First-principles data

crystal  space group  functional  SOC-corrected r2SCAN band gap [eV]  lab value
Na4Y3AsS8  R-3m  r2SCAN+SOC  2.33  -
C6H3KN2O4  Cc  r2SCAN+SOC  2.66  -
Bi2Cl9Cs2K  P321  r2SCAN+SOC  2.52  -
FLa2NSe  C2/m  r2SCAN+SOC  2.37  -
palladium tetrafluoride  Fdd2  r2SCAN+SOC  1.29  -
niobium dioxyfluoride  Amm2  r2SCAN+SOC  2.28  NbO2F (alloy, Pm-3m): band gap = 3.1 eV (diffuse reflectance)
Ba3O6Se  R-3  r2SCAN+SOC  3.48  -
C15H13N3O4  P21  r2SCAN+SOC  1.75  -
Fr2RbScI6  Fm-3m  r2SCAN+SOC  2.60  -
AgO6Y3  P-1  r2SCAN+SOC  1.44  -
CsInSb  C2/m  r2SCAN+SOC  0.37  -
FO12Pb5V3  P63/m  r2SCAN+SOC  3.03  -
BiCdI  P21/m  r2SCAN+SOC  0.65  -
As6O11Sr2  P1  r2SCAN+SOC  3.47  -
C16H20FeN14S2  P-1  r2SCAN+SOC  2.70  -
C18H36La2O18S6  P-1  r2SCAN+SOC  4.00  -
Bi2Ca2Mg  Ibam  r2SCAN+SOC  0.62  -
C6H8N2O4  P21/c  r2SCAN+SOC  3.40  -
Be2Br6LiRb  R-3  r2SCAN+SOC  5.39  -
Ca2Cl7Tl3  Cmmm  r2SCAN+SOC  3.22  -
CuO6SbSc2  R3  r2SCAN+SOC  1.12  -
CsInP2Se7  C2  r2SCAN+SOC  1.66  -
In2Se6Zn3  R3  r2SCAN+SOC  1.33  -
Br6InNaRb2  I4/m  r2SCAN+SOC  2.79  -